Calculated properties

- ZrSn₂PtSe₈ (P2/m), at 1 GPa: BEEF-vdW atomic volume 26.3 Å³/atom
- C5H5NO3S (P21/c), at 6 GPa: HSE06+D3(BJ) (remark: doubtful) mh* (harmonic average over directions) 2.279 m_0
- Mg2C3 (Pnnm), at 6 GPa: mTASK calculated minimum direct band gap 3.683 eV
- WReS₂Te₂ (Cm): r2SCAN+D3(BJ) unit cell dimension a 27.46 Å, cell length b 3.266 Å, c-axis length 5.885 Å, theoretical density 8.846 g/cm3, nearest-neighbor distance averaged over all atoms 2.493 Å, interaxial angle β in the conventional cell 101.3 °
- Cs₂CoH₄ (I4/mmm): HSE06 maximum atom-resolved spin moment 1.032 μ_B
- Sn₂Si₇C (R3m): PET-OMat-S (machine-learned potential) C44 43.21 GPa, Voigt-Reuss-Hill Poisson ratio ν_VRH 0.244, Vickers hardness (empirical model) 7.379 GPa, longitudinal sound velocity vl (polycrystalline) 6.381 km s⁻¹, transverse wave speed cT in a polycrystalline solid 3.713 km s⁻¹, Debye temperature (elastic) 445.3 K
- PbV2O6 (Pmma): PBEsol formation energy -2.06 eV atom⁻¹; vs measured: PbV2O6 (Pnma): formation enthalpy -2.121 eV/atom (room-temperature solution calorimetry)
- Zr₈CoNiGa₂ (P422): PBEsol mean density of states in a window of roughly ±0.4 eV centred on EF 1.268 states/eV per atom, C11 174.0 GPa, C12 104.4 GPa, C13 91.80 GPa, C33 150.4 GPa, C44 14.67 GPa
- MgHgZn4Te6 (P3m1): PBEsol electron effective mass 0.07 m_0
- Ra₂SrAl₂As₄ (C2/m), on the lattice of Ba2SrAl2As4: PBEsol nearest-neighbor distance averaged over all atoms 2.710 Å, mean distance between the radium site and the 14 closest atoms 3.700 Å
- ordered Hg₀.₃₇₅Cd₀.₆₂₅S₀.₈₇₅Se₀.₁₂₅ (P3m1): Stillinger-Weber (force field) lowest Γ-point phonon frequency excluding acoustic modes (imaginary reported as negative) 25.92 1/cm
- SmLa2O4Cl (P4/mmm): SOGGA magnetic moment per atom 0.62 μB/atom